Calculated properties

Q: What does GGA-PBEsol give for BaSr2Nb3O9 [P4/mmm] (-2.25% biaxial strain in the (001) plane, other dimensions held)?
A: The mean in-plane stress (negative in compression) is -11.84 GPa.

Q: What does r²SCAN give for YInP2 [P4/mmm, tetragonal]?
A: The mass density is 4.949 g/cm3, the mean distance to the closest neighbouring atom is 2.796 Å, the a-axis length is 3.955 Å, the c-axis lattice parameter is 5.699 Å and the avg. NN distance at the Y site (6 neighbors) is 2.814 Å.

Task: estimate the HSE06@PBE result for AlBNP [P-6m2, hexagonal] (+2% biaxial strain in the (0001) plane).
Answer: computed min. direct gap 0.833 eV

Task: estimate the GGA-PBE result for Pb3P2O8 [C2, monoclinic].
Answer: V/N 15.3 Å3/atom
Experimentally, Pb3P2O8 (C2/c) has a volume of 15.05 Å³/atom (diffraction).

Task: estimate the SCAN result for α-Ta2C [P-3m1] (at 20 GPa).
Answer: computed E_gap 0.00 eV
In experiments on Ta2C (P-3m1) at ambient pressure, the band gap is 0 eV (a metal, no gap).

Q: What does r2SCAN+rVV10 give for MnFeSe2 [P-4m2, tetragonal] (remark: doubtful)?
A: The V/N is 18.5 Å3/atom.

Q: What does GGA-PBEsol give for B2NAs [P-4m2, tetragonal]?
A: The bulk modulus is 206 GPa.

Q: What does PBEsol+D3(BJ) give for α-MgCl2 [R-3m, rhombohedral]?
A: The computed E_gap is 5.48 eV.
Measurements on it find a band gap of 9.2 eV.

Task: estimate the optB88-vdW result for Ni3Cu3Sn2 [Pm] (-1.5% biaxial strain in the (001) plane).
Answer: computed E_gap 0.00 eV

Task: estimate the GGA-PBEsol result for Mn2Ni4ZnGe [C2/m, monoclinic] (-2.4% uniaxial strain along [001]).
Answer: a-axis length 7.704 Å, b 3.735 Å, c-axis lattice parameter 7.232 Å, mass density 8.723 g/cm3, mean distance to the closest neighbouring atom 2.469 Å and shortest Mn–neighbor distance in the first coordination shell 2.468 Å

Q: What does GGA-PBE give for a two-dimensional crystal of GaGe2SbS5 (remark: doubtful)?
A: The electron affinity χ is 4.48 eV.

Task: estimate the r²SCAN result for Li2AuBi [F-43m, cubic].
Answer: V/N 19.1 Å3/atom
Experiment gives it a volume of 18.38 Å³/atom (diffraction).

Task: estimate the MACE-MPA-0 (machine-learned potential) result for CoAg [P-6m2, hexagonal] (-3% uniaxial strain along [11-20]).
Answer: E_strained − E_unstrained 7.281 meV/atom and longitudinal stress in uniaxial tension (+) or compression (−) -5.630 GPa

Q: What does PBE+D3(BJ) give for ordered Al0.5Ga0.5N [P-6m2, hexagonal]?
A: The V/N is 15.1 Å3/atom.

Q: What does MACE-MPA-0 (machine-learned potential) give for Cu2InSb [Pmma, orthorhombic]?
A: The bulk modulus is 69 GPa.

Q: What does LDA give for TaMoSTe3 [P3m1, trigonal]?
A: The DOS near EF (about ±0.2 eV) is 0.597 states/eV per atom.

Q: What does GGA-PBEsol give for Co3Ge2S2 [R-3m, rhombohedral] (-1.2% uniaxial strain along [0001])?
A: The a-axis length is 5.117 Å, the c-axis lattice parameter is 12.15 Å, the mass density is 6.982 g/cm3, the mean distance to the closest neighbouring atom is 2.230 Å, the shortest Co–neighbor distance in the first coordination shell is 2.113 Å and the distance from Co to its farthest first-shell neighbor is 2.113 Å.

Task: estimate the GGA-PBE result for VRh2As12 [C2/c, monoclinic].
Answer: enthalpy of formation -0.21 eV per atom

Q: What does GGA-PBEsol give for InAlPAs [Pmm2] (+2% uniaxial strain along [100], other dimensions held)?
A: The computed min. direct gap is 1.001 eV.

Q: What does PET-OMAD-S (machine-learned potential) give for ordered Hf0.5Ti0.5GeSi [F222, orthorhombic]?
A: The polycrystalline shear modulus in the Voigt-Reuss-Hill approximation is 85.58 GPa and the isotropic Young's modulus in the Voigt–Reuss–Hill (VRH) scheme is 209.4 GPa.

Q: What does GW (G0W0@PBE) give for cubic perovskite PbSnO3?
A: The computed E_gap is 2.64 eV.
When PbSnO3 (Fd-3m) is measured, the band gap is 2.8 eV (powder, UV-vis diffuse reflectance).

Q: What does GGA-PBEsol give for Si2CGe [Cm, monoclinic]?
A: The shortest Ge–neighbor distance in the first coordination shell is 2.291 Å and the distance from Ge to its farthest first-shell neighbor is 2.455 Å.

Q: What does MACE-MPA-0 (machine-learned potential) give for InGa2N2Sb [Imm2, orthorhombic] (+1% biaxial strain in the (001) plane)?
A: The E_strained − E_unstrained is 1.078 meV/atom and the mean in-plane stress (negative in compression) is 0.947 GPa.

Task: estimate the GGA-PBE result for siderite (FeCO3).
Answer: net magnetization 0.80 Bohr magnetons per atom